According to LDA, Bi2PS3 (P-3m1) (at 1 GPa) has a theoretical band gap of 0.00 eV.
At the GW (G0W0@PBEsol) level, wurtzite BeO (+1% biaxial strain in the (0001) plane) shows a theoretical smallest direct gap of 10.13 eV. In experiments on unstrained BeO (wurtzite, P63mc), the band gap is 10.6 eV.
At the r2SCAN level, NbWSe2Te2 (P3m1) (remark: doubtful: it includes the strain energy of another functional's geometry) shows a formation energy of -0.53 eV per atom.
At the LDA level, SrRuO3 (I4/mcm) (+3% uniaxial strain along [110]) shows a density of states within about 0.2 eV of the Fermi level of 0.749 states/eV per atom, a spin polarisation near the Fermi level of -13.85 % and a largest spin moment on one atom of 0.854 μB. In experiments on unstrained SrRuO3 (Pnma), the ordered moment is 1.4 μB (for Ru, neutron powder diffraction).
At the PET-OMat-S (machine-learned potential) level, Fe5Mn4Pt (P4/mmm) shows a volume of 11.7 Å³ per atom.
According to PBEsol, PbSiGe2 (P3m1) has a density of 6.063 g/cm³, a mean distance to the nearest neighbour of 2.495 Å, a lattice constant a of 4.172 Å, a lattice constant c of 6.916 Å and a mean distance from the Pb site to its 4 nearest neighbours of 2.638 Å.
At the PBE level, TcO3 (Pm-3m) (remark: doubtful) shows a mean distance to the nearest neighbour of 1.877 Å.
At the r2SCAN level, TiWCo4 (F-43m) (remark: doubtful: it includes the strain energy of another functional's geometry) shows a formation energy of -0.01 eV per atom.
According to LDA, a freestanding sheet of MoReSe4 (+0.8% uniaxial strain in its plane, at right angles to a shortest lattice vector) has a work function of 4.64 eV.
According to HSE06, GaBN2 (P-4m2) has a theoretical band gap of 4.40 eV.
At the PBE level, hexagonal Na3P (P63/mmc) shows a bulk modulus of 25 GPa. In the lab, it shows a bulk modulus of 26.5 GPa (hexagonal Na3As-type, powder, 300 K, XRD pressure-volume data).
According to PBEsol, Sc2InN3 (P-3m1) (-2% biaxial strain in the (10-10) plane) has a hole mass (harmonic mean over directions) of 0.400 m_e, an energy relative to the unstrained cell of 13.27 meV/atom and a mean in-plane stress, positive in tension of -9.492 GPa.
According to HSEsol, CTi3O8 (P3m1) has a theoretical smallest direct gap of 4.200 eV.
At the PBEsol level, RuNiAl4 (I4/mmm) shows a density of states within about 0.2 eV of the Fermi level of 0.467 states/eV per atom.
At the rVV10 level, TiTaC2 (R3m) shows a theoretical band gap of 0.00 eV.
According to PBE, AlB2-type HfB2 (P6/mmm) has a density of states within about 0.2 eV of the Fermi level of 0.100 states/eV per atom.
According to PBE, TaNb2VO10 (Pm) (+2.4% uniaxial strain along [010]) has a longest distance from Ta to its first shell of neighbours of 2.213 Å and a mean transverse strain of -0.705 %.
According to LDA, hexagonal BN has a volume of 8.7 Å³ per atom. Measurements on it find a volume of 9.04 Å³/atom (diffraction).
At the PBEsol level, MgZn3S4 (P3m1) (+1% biaxial strain in the (0001) plane) shows a lowest optical phonon at the zone centre (negative if imaginary) of 51.02 cm⁻¹.
According to rSCAN, InGaAlSb3 (Cm) has a theoretical smallest direct gap of 0.746 eV.
At the PBEsol level, Rb2Cu2Cl3Br3 (Cm) (+2% uniaxial strain along [100]) shows a volume of 25.9 Å³ per atom.
At the PBE level, a freestanding sheet of HfSnS2Se2 (+1.5% uniaxial strain in its plane, at right angles to a shortest lattice vector) (remark: doubtful) shows a longest distance from S to its first shell of neighbours of 2.884 Å.
At the GFN1-xTB (tight binding) level, zinc-blende InAs (F-43m) (-4.5% biaxial strain in the (001) plane, other dimensions held) shows a lowest optical phonon at the zone centre (negative if imaginary) of 269.0 cm⁻¹.
According to MACE-MPA-0 (machine-learned potential), LaY2AlO6 (P3m1) has a volume of 13.3 Å³ per atom.